DFT results

Within PET-OMat-S (machine-learned potential), orthorhombic RuAuGe2(100) (space group Pmn21, orthorhombic) (3.7 Å film) is found to have a surface energy of 0.8 J/m2.

rhombohedral potassium bismuth sulfide (space group R-3m, rhombohedral) was studied in PET-MAD-S 1.6+D3(BJ) (machine-learned potential), where its volume equals 27 Å³/atom. In experiments on KBiS2 (R-3m), the volume is 27.18 Å³/atom (293 K, diffraction).

monoclinic Ca4Se3SO12 (space group Pm, monoclinic) was studied in MACE-MPA-0 (machine-learned potential), where its transverse speed of sound in a polycrystal equals 2.847 km/s and its elastic Debye temperature equals 385.8 K.

GeC (space group R-3m) was studied in r2SCAN+rVV10, where its calculated band gap equals 0.6 eV.

Within GGA-PBEsol, orthorhombic MnCoB2(100) (space group Pmn21, orthorhombic) (7.5 Å film) is found to have a work function of 5.1 eV.

rhombohedral ScAl3O6 (space group R3, rhombohedral) was studied in GGA-PBEsol, where its transverse speed of sound in a polycrystal equals 5.476 km/s and its elastic Debye temperature equals 864.7 K.

Within GFN1-xTB (tight binding), a neutral Ge vacancy (site 4 of 9) in Ge9Sn (space group R3m) (30-atom cell) is found to have a density of states within about 0.4 eV of the Fermi level of 0.304 states/eV per atom.

Within HSE, Sn_{Bi} in a sheet of BiSbSeTe2 (1 in 4) (remark: doubtful) is found to have a work function of 5.1 eV.

orthorhombic ordered InSe0.5S0.5 (space group Pmn21, orthorhombic) was studied in LDA, where its energy of formation equals -0.6 eV/atom.

rhombohedral SrCaPt3O8 (space group R3m, rhombohedral) was studied in WC, where its hole mass (harmonic mean over directions) equals 2.466 m_e and its energy of mixing from Ca2Pt3O8 and Sr2Pt3O8 in the R-3m structure equals 5.023 meV/atom.

The (001) surface of FeNi4 (space group Immm) (6.1 Å film) was studied in vdW-DF-cx (remark: doubtful: it includes the strain energy of another functional's geometry), where its surface energy equals 2.9 J/m2.

Within GGA-PBE, V_{Li} (q = 0) in body-centered cubic lithium (54-atom cell) is found to have a mean outward shift of the defect site's first shell of neighbours of -0.194 Å and a largest shift of a host atom of 0.194 Å.